DFT results

Compound	Symmetry	Case	Method	Remark	Result	measured
tetragonal LaVO4	I41/amd	+2% uniaxial strain along [100], other dimensions held	HSE06	-	calculated energy band gap 4.53 eV	unstrained LaVO4 (monoclinic monazite, P21/c): band gap = 3.4 eV (powder, 300 K, diffuse reflectance)
LiGaC4N4	P-43m	-	PBEsol	without LO-TO splitting	top zone-centre optical mode 2280 cm^-1	-
PtS2O8	C2/m	-	rev-vdW-DF2	-	bulk modulus 21 GPa	-
FeIr2Co	Pmmn	+2% biaxial strain in the (001) plane, other dimensions held	r2SCAN	-	calculated energy band gap 0.00 eV	-
TaMnAl2	P4/mmm	-	HSEsol	doubtful: it relaxed to a cell whose proportions differ from the given one's by over 8%; without LO-TO splitting	top zone-centre optical mode 292 cm^-1	-
H4CoO2Br2	C2/m	-	HLE16	-	largest local magnetic moment (spin contribution) 2.521 μB	-
InAlS2Se	Cmc2_1	-	rev-vdW-DF2	-	lowest optical-branch frequency at the BZ center (negative for an imaginary mode) 40.61 cm^-1	-
Ti3MoAl2	Cmmm	-	r2SCAN	-	bulk modulus 141 GPa	-
B2 rhodium aluminide	-	+1.5% biaxial strain in the (001) plane	AM05	-	DOS near EF (about ±0.2 eV) 0.353 states/eV per atom; average vF 4.829 10⁵ m/s; E_strained − E_unstrained 6.682 meV/atom; average in-plane stress (σxx + σyy)/2 (tensile > 0) 5.480 GPa	-
LaInSeTe	R3m	-	DSH	-	calculated energy band gap 1.33 eV	-
BiVCl6	R-3	-2% uniaxial strain along [0001]	PBEsol	-	calculated energy band gap 0.00 eV	-
Lu6TeO12	R-3	on the lattice of Bi6TeO12	r2SCAN	-	mean nearest-neighbor separation 2.191 Å; mean Lu-site bond distance (CN = 7) 2.493 Å	-